Calculated properties

Formula	Space group	System	Method	Remark	Result	lab value
scandium digermanide	Cmcm, no. 63	-	HSE06	-	volume 18 Å3/atom	-
V2ZnPd5	I4/mmm	-	LDA	-	total magnetic moment per atom 0.5 μB per atom	-
L10-ordered IrMn	-	+0.75% uniaxial strain along [001]	PBEsol+DMFT	-	largest long-lived d-shell local moment in the paramagnetic state 3.045 Bohr magnetons; largest unscreened (instantaneous) d-shell local moment 3.346 Bohr magnetons	-
Nb5Pb	Cmmm	-	HSE06	-	volume 19 Å3/atom	-
ZrMo2N	P4/nmm, no. 129	on the lattice of ZrNb2N	HSE06	-	near-Fermi-level density of states (DOS, window half-width ≈ 0.2 eV) 0.334 states/eV per atom	-
Rb2VF4	I4/mmm, no. 139	-	WC	-	total magnetic moment per atom 0.0 μB per atom	-
BeZn2OTe2	P6_3mc, no. 186	-	MACE-MPA-0 (machine-learned potential)	without LO-TO splitting	ω_max(Γ) 825 cm-1	-
ZnPbP2	I-42d	-	GGA-PBEsol	-	ΔEf 0.0 eV atom⁻¹	-
ferroelectric LiTaO3	R3c	-3% uniaxial strain along [0001]	HSE06	-	calculated energy gap 5.0 eV	unstrained LiTaO3 (R3c): band gap = 4.53 eV (powder, diffuse reflectance)
Sc2GaAl2N5	R3m, no. 160	-	GGA-PBEsol	-	isotropic shear modulus μ (Hill approximation) 153.3 GPa; Young's modulus E in the Hill approximation 376.6 GPa; elastic stiffness coefficient c11 467.8 GPa; elastic stiffness coefficient c12 131.0 GPa; elastic stiffness coefficient c13 91.20 GPa	-
Hf2RuRh	Fm-3m, no. 225	on the lattice of Ti2RuRh	SCAN	-	near-Fermi-level density of states (DOS, window half-width ≈ 0.2 eV) 0.587 states/eV per atom; average vF 4.989 10⁵ m/s	-
CrB-type zirconium monosilicide	-	+2.4% uniaxial strain along [010], other dimensions held	HISS	-	calculated energy gap 0.0 eV	unstrained ZrSi (B27, Pnma): band gap = 0 eV (metallic, no gap)
Cs2Sn2BrCl5	Cm	-	GW (G0W0@HSE06)	-	calculated lowest direct band-gap energy E_dir 4.774 eV	-
rock-salt TiN	Fm-3m	+1.2% biaxial strain in the (111) plane	MEAM (force field)	-	volume 10 Å3/atom	unstrained TiN (Fm-3m): volume = 9.51 Å³/atom (diffraction)
Al3P2As	I-4m2	at 2 GPa	SCAN	-	calculated lowest direct band-gap energy E_dir 2.180 eV	-
Sc2HfMn	P4/mmm, no. 123	-	GGA-PBEsol	-	crystal density 7.088 g/cm³; mean nearest-neighbor separation 2.822 Å; unit cell dimension a 3.143 Å; unit-cell parameter c 7.666 Å; ⟨d⟩ from the Mn site to its 12 NNs 2.857 Å	-
CsKHgSe2	I-4m2, no. 119	-	GGA-PBEsol	-	volume 33 Å3/atom	-
GaAlB2As2P2	Pm, no. 6	-	LDA	-	isotropic aggregate VS 4.164 km/s; elastic Debye temperature θD 538.8 K	-
Pb2SnCl6	R-3m	on the lattice of Pb2SnBr6	LDA	doubtful: a control may not isolate what it is meant to, or may not be quite as described; without LO-TO splitting	ω_max(Γ) 203 cm-1	-
Lu2CuO4	Cmce, no. 64	-	HSE06	-	near-Fermi-level density of states (DOS, window half-width ≈ 0.4 eV) 0.112 states/eV per atom	-
Cu2SnGeO6	Pmm2	-	LDA+U	not the ground state	total magnetic moment per atom 0.2 μB per atom	-
SrCdO2	Pnma, no. 62	-	SevenNet-0 (machine-learned potential)	-	lowest zone-centre optic mode frequency (negative when imaginary) 53.14 cm-1	-
Cs4KNaAt6	C2/m, no. 12	-	r2SCAN-L	-	electron effective mass m* 0.31 m_0	-
Zn4SSe2Te	Cmmm, no. 65	-	LDA+U+SOC	-	near-Fermi-level density of states (DOS, window half-width ≈ 0.2 eV) 0.263 states/eV per atom	-